Calculated properties

* KLaTi2O6 [Amm2], at 4 GPa: PBE distance from O to its farthest first-shell neighbor 2.014 angstrom, volume change -2.841 %
* MgTe [F-43m]: PBEsol+D3(BJ) cell volume per atom 33 Å3/atom [measured: MgTe (P63mc): volume 32.42 Å³/atom (diffraction)]
* CsNdTe₂ [R3̄m, no. 166]: PBE magnetization M 0.8 μB per atom
* hafnium dioxide [C2/m, no. 12]: PBE theoretical band gap E_g 4.9 eV [measured: HfO2 (monoclinic, P21/c): band gap 5.8 eV]
* Ru₃Ir₂Co [C2/m, no. 12], (100)-plane biaxial strain: +1%: PBEsol distance from Co to its farthest first-shell neighbor 2.686 angstrom, ε_zz (z normal to the (100) plane) -0.533 %
* beta-HGaO₂: PBEsol lowest zone-center optical phonon frequency (negative if imaginary) 151.1 cm-1, direction-averaged optical dielectric constant 4.021, n_avg (long-wavelength limit, mean over directions) 2.005 [measured: HGaO2 (Pnma): refractive index 1.827 (at 589 nm)]
* SnSi₂Ge₃ [I4̄m2, no. 119], sheared by +3.6% between the [100] and [001] axes: revPBE ΔE vs. the undeformed cell 5.178 meV/atom, shear stress τ 1.824 GPa
* MnPdNi₂ [Pmmm, no. 47], cell parameters taken from MnFeNi₂: r2SCAN density of states within about 0.4 eV of the Fermi energy 0.896 states/eV per atom, largest atomic spin magnetic moment 3.338 μB
* SiGe [P6₃/mmc, no. 194]: PW91 density of states within about 0.2 eV of the Fermi energy 0.373 states/eV per atom
* GaAl5As6 [P3m1], on the lattice of GaAl5P6: PBEsol nearest-neighbor distance averaged over all atoms 2.366 angstrom, mean distance between the arsenic site and the 4 closest atoms 2.367 angstrom
* PtIr₃Ge₄ [Pm, no. 6]: PBE E_form -0.3 eV/atom
* CuPt-ordered In₂PAs: r2SCAN theoretical band gap E_g 0.5 eV
* PbSnSTe [C2/m, no. 12]: PBE cell volume per atom 30 Å3/atom
* Ba2SrTi3O9 [P3m1], -2% uniaxial strain along [1-100]: rigid-ion Morse (force field) (remark: doubtful) ΔE vs. the undeformed cell 3.954 meV/atom, uniaxial normal stress (compression negative) -5.098 GPa
* Sm3InN [Pm-3m], +1.5% uniaxial strain along [001]: PBE density 7.607 g/cm³, nearest-neighbor distance averaged over all atoms 2.711 angstrom, smallest first-neighbour distance of indium 3.529 angstrom, distance from In to its farthest first-shell neighbor 3.562 angstrom, average strain perpendicular to the loading direction -0.353 %
* YInN2 [P21/m], +3% biaxial strain in the (010) plane, other dimensions held: SevenNet-0+D3(BJ) (machine-learned potential) ΔE vs. the undeformed cell 25.00 meV/atom, average in-plane normal stress (+ tensile, − compressive) 9.217 GPa
* Sr2ZrTiO6 [I4/m], +1.5% biaxial strain in the (110) plane: rigid-ion Morse (force field) ΔE vs. the undeformed cell 5.461 meV/atom, average in-plane normal stress (+ tensile, − compressive) 4.314 GPa
* HfW2N3 [P-3m1]: AM05 cell volume per atom 10 Å3/atom
* TaAsI [P-6m2], on the lattice of TaPI: PBE density of states within about 0.4 eV of the Fermi energy 0.672 states/eV per atom
* LiHTa₂O₆ [R3, no. 146]: HSE03 theoretical band gap E_g 4.6 eV
* ZrNb₃Si₄ [Pm, no. 6], at a pressure of 2 GPa: LDA density of states within about 0.2 eV of the Fermi energy 0.530 states/eV per atom
* hexagonal La2O3 [P-3m1], +2% uniaxial strain along [0001], other dimensions held: PBE nearest-neighbor distance averaged over all atoms 2.450 angstrom, smallest first-neighbour distance of oxygen 2.371 angstrom, distance from O to its farthest first-shell neighbor 2.762 angstrom
* ZrPtSi [Pnma, no. 62], (001)-plane biaxial strain: +3%: MACE-MPA-0 (machine-learned potential) ΔE vs. the undeformed cell 26.73 meV/atom, average in-plane normal stress (+ tensile, − compressive) 7.847 GPa
* Co₃NiGe₂Si₂ [Pm, no. 6], cell parameters taken from Pt₃NiGe₂Si₂: PBEsol density of states within about 0.2 eV of the Fermi energy 0.610 states/eV per atom
* PbSi₄C₂Ge₃ [R3m, no. 160]: rev-vdW-DF2 density of states within about 0.2 eV of the Fermi energy 0.242 states/eV per atom
* Co2AlSb [Pmn21]: MACE-MPA-0 (machine-learned potential) cell volume per atom 14 Å3/atom
* Ni3Cu3Sn2 [Pmm2], at 6 GPa: WC density of states within about 0.2 eV of the Fermi energy 0.514 states/eV per atom
* cubic strontium hafnium oxide [Pm3̄m, no. 221], at a pressure of 9 GPa: PBE cell volume per atom 13 Å3/atom
* ScBa2TaO6 [P4/mmm]: PW91 theoretical band gap E_g 2.9 eV [measured: ScBa2TaO6 (Fm-3m): band gap 4.66 eV (powder, diffuse reflectance)]
* PtCo₃Si₄ [Amm2, no. 38], (010)-plane biaxial strain: +1.5%: PBE density of states within about 0.2 eV of the Fermi energy 0.467 states/eV per atom, spin polarization around the Fermi energy -27.71 %, largest atomic spin magnetic moment 0.575 μB
* CoNi₄Cu₅ [P6̄m2, no. 187], (0001)-plane biaxial strain: -1.5%: PET-MAD-S 1.6 (machine-learned potential) cell volume per atom 11 Å3/atom
* Au₂SrSnO₄ [P3̄m1, no. 164], (101̄0)-plane biaxial strain: +2.4%: LDA lattice constant c 12.48 angstrom, density 8.272 g/cm³, nearest-neighbor distance averaged over all atoms 2.049 angstrom, smallest first-neighbour distance of strontium 2.418 angstrom, distance from Sr to its farthest first-shell neighbor 2.424 angstrom, ε_zz (z normal to the (101̄0) plane) -3.587 %